Calculations on wurtzite cadmium selenide ((11-20)-plane biaxial strain: +0.8%) with PET-OMAD-S (machine-learned potential) yield a mean lattice thermal conductivity at 300 K of 8.310 W/(m K), a lattice thermal conductivity across the c axis at 300 K of 7.840 W/(m K), a lattice thermal conductivity along the c axis at 300 K of 9.251 W/(m K) and a mean lattice thermal conductivity at 300 K with a single isotope of each element of 8.529 W/(m K). Experimentally, unstrained CdSe (P63mc) has a thermal conductivity of 0.063 W/(cm K) (300 K). Experimentally, unstrained CdSe (hexagonal, P63mc) has a thermal conductivity of 6.9 W/(m K) (single crystal, along c). Experimentally, unstrained CdSe (hexagonal, point group 6mm, P63mc) has a thermal conductivity of 6.2 W/(m K) (single crystal, in the basal plane, 293 K).

Calculations on zinc blende cadmium sulfide ((111)-plane biaxial strain: +1%) with PBEsol yield a mean lattice thermal conductivity at 300 K of 16.35 W/(m K), a lattice thermal conductivity across the c axis at 300 K of 16.52 W/(m K), a lattice thermal conductivity along the c axis at 300 K of 16.01 W/(m K) and a mean lattice thermal conductivity at 300 K with a single isotope of each element of 17.25 W/(m K). In experiments on unstrained CdS (P63mc), the thermal conductivity is 0.2 W/(cm K), or 20 W/(m K) (300 K). In experiments on unstrained CdS (greenockite, P63mc), the thermal conductivity is 14 W/(m K) (in the basal plane). In experiments on unstrained CdS (wurtzite, P63mc), the thermal conductivity is 0.2 W/(cm K), or 20 W/(m K) (along c).

Calculations on 2H-tungsten ditelluride with r2SCAN+rVV10 yield a mean lattice thermal conductivity at 300 K of 18.22 W/(m K), a lattice thermal conductivity across the c axis at 300 K of 26.17 W/(m K) and a mean lattice thermal conductivity at 300 K with a single isotope of each element of 18.80 W/(m K).

With r²SCAN, we obtain for YInCu2O4 (R-3m) (1 + 1 superlattice) a mean lattice thermal conductivity at 300 K of 13.03 W/(m K), a lattice thermal conductivity across the c axis at 300 K of 13.02 W/(m K), a lattice thermal conductivity along the c axis at 300 K of 13.03 W/(m K) and a mean lattice thermal conductivity at 300 K with a single isotope of each element of 13.18 W/(m K).

Calculations on zinc blende gallium nitride (F-43m) ((110)-plane biaxial strain: +3%) with PET-OMat-S (machine-learned potential) yield a mean lattice thermal conductivity at 300 K of 116.9 W/(m K) and a mean lattice thermal conductivity at 300 K with a single isotope of each element of 149.9 W/(m K). As measured, unstrained GaN (P63mc) has a thermal conductivity of 2.3 W/(cm K) (bulk).

Calculations on AlBN2 (R3m) (uniaxial strain ∥ [0001]: -1.5%) with PET-OMat-S (machine-learned potential) yield a mean lattice thermal conductivity at 300 K of 31.19 W/(m K), a lattice thermal conductivity across the c axis at 300 K of 30.97 W/(m K) and a mean lattice thermal conductivity at 300 K with a single isotope of each element of 31.59 W/(m K).

Calculations on wurtzite ZnTe (P63mc) with PET-OMat-S (machine-learned potential) yield a mean lattice thermal conductivity at 300 K of 13.73 W/(m K), a lattice thermal conductivity across the c axis at 300 K of 13.64 W/(m K), a lattice thermal conductivity along the c axis at 300 K of 13.90 W/(m K) and a mean lattice thermal conductivity at 300 K with a single isotope of each element of 14.16 W/(m K). Experimentally, ZnTe (F-43m) has a thermal conductivity of 0.18 W/(cm K) (300 K, lattice part). Experimentally, ZnTe (cubic, F-43m) has a thermal conductivity of 0.18 W/(cm K) (300 K).

With PBEsol, we obtain for zircon-type yttrium orthovanadate a mean lattice thermal conductivity at 300 K of 8.569 W/(m K), a lattice thermal conductivity across the c axis at 300 K of 7.538 W/(m K), a lattice thermal conductivity along the c axis at 300 K of 10.63 W/(m K) and a mean lattice thermal conductivity at 300 K with a single isotope of each element of 8.577 W/(m K). In the lab, it shows a thermal conductivity of 9.6 W/(m K) (zircon, single crystal, along a, 300 K, undoped), a thermal conductivity of 8.9 W/(m K) (in the basal plane, 295 K, quasi-one-dimensional flash method) and a thermal conductivity of 9.5 W/(m K) (single crystal, along c, undoped, approximate literature average).

With r²SCAN, we obtain for zinc-blende AlP (F-43m) a mean lattice thermal conductivity at 300 K of 107.1 W/(m K) and a mean lattice thermal conductivity at 300 K with a single isotope of each element of 107.1 W/(m K). Experiment gives it a thermal conductivity of 0.9 W/(cm K), or 90 W/(m K) (300 K).

Calculations on Si4C3Ge (P-43m) (at 6 GPa) with PET-OMAD-S (machine-learned potential) (remark: metallic, and in good metals electrons carry most of the heat; the lattice part leaves out scattering by electrons, so may be too high) yield a mean lattice thermal conductivity at 300 K of 78.67 W/(m K) and a mean lattice thermal conductivity at 300 K with a single isotope of each element of 95.81 W/(m K).

Calculations on CdI2-type SiS2 (P-3m1) (at 4.5 GPa) with PET-OMAD-S+D3(BJ) (machine-learned potential) yield a mean lattice thermal conductivity at 300 K of 37.42 W/(m K), a lattice thermal conductivity across the c axis at 300 K of 50.51 W/(m K), a lattice thermal conductivity along the c axis at 300 K of 11.24 W/(m K) and a mean lattice thermal conductivity at 300 K with a single isotope of each element of 38.28 W/(m K).

With PET-OMAD-S+D3(BJ) (machine-learned potential), we obtain for IGZO (InGaZnO4) (R3m) (uniaxial strain ∥ [0001]: -2%) a mean lattice thermal conductivity at 300 K of 16.52 W/(m K), a lattice thermal conductivity across the c axis at 300 K of 19.94 W/(m K), a lattice thermal conductivity along the c axis at 300 K of 9.687 W/(m K) and a mean lattice thermal conductivity at 300 K with a single isotope of each element of 16.89 W/(m K).